Simulation summary

the RPA on formation and cohesion (on r²SCAN's orbitals) gives Ca<sub>3</sub>AsP<sub>2</sub> (P-62m, hexagonal) (remark: from grey As) a formation energy by the RPA of -1.20 eV per atom.
the RPA on formation and cohesion (on r²SCAN's orbitals) gives SnAl<sub>2</sub>Ga<sub>3</sub>La<sub>3</sub>O<sub>14</sub> (P321, trigonal) (remark: from white Sn) a formation energy by the RPA of -2.94 eV per atom.
As measured, AgF2 (Pbca) has a formation enthalpy of -364.9 kJ/mol (298 K). the RPA on formation and cohesion (on r²SCAN's orbitals) gives orthorhombic silver difluoride a formation energy by the RPA of -1.10 eV per atom and a cohesive energy by the RPA of 2.50 eV per atom.
Experiment gives NaN3 (R-3m) a formation enthalpy of 21.7 kJ/mol (298.15 K). the RPA on formation and cohesion (on r²SCAN's orbitals) gives NaN3 (R-3m) a formation energy by the RPA of 0.02 eV per atom and a cohesive energy by the RPA of 3.81 eV per atom.
the RPA on formation and cohesion (on r²SCAN's orbitals) gives BaSnS2 (P21/c) (remark: from white Sn) a formation energy by the RPA of -1.53 eV per atom.
the RPA on formation and cohesion (on r²SCAN's orbitals) gives C<sub>4</sub>H<sub>4</sub>N<sub>8</sub> (P2<sub>1</sub>/c, monoclinic) a formation energy by the RPA of 0.43 eV per atom and a cohesive energy by the RPA of 4.31 eV per atom.
the RPA on formation and cohesion (on r²SCAN's orbitals) gives As2TeSe2 (Pmn21) (remark: from grey As) a formation energy by the RPA of -0.09 eV per atom.
the RPA on formation and cohesion (on r²SCAN's orbitals) gives quaternary Heusler CoFeMnGe (remark: from α-Mn and ferromagnetic hcp Co) a formation energy by the RPA of -0.112 eV per atom.
the RPA on formation and cohesion (on r²SCAN's orbitals) predicts that CuCdVO<sub>4</sub> (copper cadmium vanadium oxide) (Cmcm, orthorhombic) has a formation energy by the RPA of -1.69 eV per atom.
Experiment gives SrO (Fm-3m) a formation enthalpy of -589.9 kJ/mol, or -3.0572 eV/atom (298 K) and a cohesive energy of 1002 kJ/mol (heats of formation). the RPA on formation and cohesion (on r²SCAN's orbitals) gives B1 strontia a formation energy by the RPA of -3.03 eV per atom and a cohesive energy by the RPA of 5.03 eV per atom.
the RPA on formation and cohesion (on r²SCAN's orbitals) predicts that MnNiSi<sub>2</sub> (manganese nickel silicide) (P2<sub>1</sub>, monoclinic) (remark: from α-Mn) has a formation energy by the RPA of -0.33 eV per atom.
the RPA on formation and cohesion (on r²SCAN's orbitals) gives Sc<sub>4</sub>PdZn<sub>3</sub> intermetallic (Im-3m, cubic) a formation energy by the RPA of -0.51 eV per atom and a cohesive energy by the RPA of 3.34 eV per atom.
the RPA on formation and cohesion (on r²SCAN's orbitals) predicts that LaAgNb<sub>2</sub>O<sub>7</sub> (lanthanum silver niobium oxide) (P4/mmm, tetragonal) has a formation energy by the RPA of -2.65 eV per atom.
Experimentally, SnO2 (tetragonal, P42/mnm) has a formation enthalpy of -577.63 kJ/mol (298 K). the RPA on formation and cohesion (on r²SCAN's orbitals) predicts that SnO2 (I-42d) (remark: from white Sn) has a formation energy by the RPA of -1.47 eV per atom.
the RPA on formation and cohesion (on r²SCAN's orbitals) gives TiTa<sub>3</sub>C<sub>4</sub> (titanium tantalum carbide) (Pm-3m, cubic) (remark: from hcp Ti) a formation energy by the RPA of -0.823 eV per atom.
In the lab, Na2S (Fm-3m) shows a formation enthalpy of -372 kJ/mol (cubic, 298 K) and a cohesive energy of 207.4 kcal/mol (antifluorite). the RPA on formation and cohesion (on r²SCAN's orbitals) predicts that antifluorite disodium sulfide (Fm-3m, cubic) has a formation energy by the RPA of -1.33 eV per atom and a cohesive energy by the RPA of 2.91 eV per atom.
the RPA on formation and cohesion (on r²SCAN's orbitals) predicts that MgZrO<sub>3</sub> (magnesium zirconate) (R-3, rhombohedral) (remark: from hcp Zr) has a formation energy by the RPA of -3.36 eV per atom.
the RPA on formation and cohesion (on r²SCAN's orbitals) gives KLi2BO3 (Pnma) a formation energy by the RPA of -2.374 eV per atom.
Experimentally, ThC (Fm-3m) has a formation enthalpy of -29.6 kcal/mol (298.15 K, combustion calorimetry). the RPA on formation and cohesion (on r²SCAN's orbitals) predicts that B1 thorium monocarbide has a formation energy by the RPA of -0.39 eV per atom.
the RPA on formation and cohesion (on r²SCAN's orbitals) gives Mn<sub>2</sub>FeSi (manganese iron silicide) (F-43m, cubic) (remark: from α-Mn) a formation energy by the RPA of -0.241 eV per atom.
the RPA on formation and cohesion (on r²SCAN's orbitals) predicts that NaKSO<sub>4</sub> (P3m1, trigonal) has a formation energy by the RPA of -2.01 eV per atom.
the RPA on formation and cohesion (on r²SCAN's orbitals) predicts that Ti<sub>3</sub>S (titanium sulfide) (I-4, tetragonal) (remark: from hcp Ti) has a formation energy by the RPA of -0.84 eV per atom.
Experiment gives K3Sb (P63/mmc) a formation enthalpy of -180 kJ/mol (298 K, thermochemical tables). the RPA on formation and cohesion (on r²SCAN's orbitals) gives K<sub>3</sub>Sb (potassium antimonide) (P6<sub>3</sub>/mmc, hexagonal) a formation energy by the RPA of -0.518 eV per atom.
the RPA on formation and cohesion (on r²SCAN's orbitals) gives cubic antiperovskite Ca<sub>3</sub>AsN (remark: from grey As) a formation energy by the RPA of -1.18 eV per atom.
the RPA on formation and cohesion (on r²SCAN's orbitals) predicts that Th<sub>3</sub>AlC<sub>3</sub> (thorium aluminum carbide) (P4/mmm, tetragonal) has a formation energy by the RPA of -0.43 eV per atom.
the RPA on formation and cohesion (on r²SCAN's orbitals) predicts that CaCoIn<sub>5</sub> intermetallic (P4/mmm, tetragonal) (remark: from fcc In) has a formation energy by the RPA of -0.19 eV per atom.
the RPA on formation and cohesion (on r²SCAN's orbitals) gives CaIn<sub>3</sub> intermetallic (Pm-3m, cubic) (remark: from fcc In) a formation energy by the RPA of -0.307 eV per atom.
the RPA on formation and cohesion (on r²SCAN's orbitals) predicts that spinel magnesium orthogermanate has a formation energy by the RPA of -2.65 eV per atom and a cohesive energy by the RPA of 5.00 eV per atom.
the RPA on formation and cohesion (on r²SCAN's orbitals) gives thortveitite-type scandium pyrogermanate a formation energy by the RPA of -2.81 eV per atom and a cohesive energy by the RPA of 5.79 eV per atom.
the RPA on formation and cohesion (on r²SCAN's orbitals) gives NaLaNb<sub>2</sub>O<sub>7</sub> (sodium lanthanum niobium oxide) (I-4m2, tetragonal) a formation energy by the RPA of -2.97 eV per atom.
the RPA on formation and cohesion (on r²SCAN's orbitals) predicts that FeCoB<sub>2</sub> (iron cobalt boride) (Pmn2<sub>1</sub>, orthorhombic) (remark: from ferromagnetic hcp Co) has a formation energy by the RPA of -0.246 eV per atom.
the RPA on formation and cohesion (on r²SCAN's orbitals) predicts that Co<sub>8</sub>Ni intermetallic (I4/mmm, tetragonal) (remark: from ferromagnetic hcp Co) has a formation energy by the RPA of 0.122 eV per atom.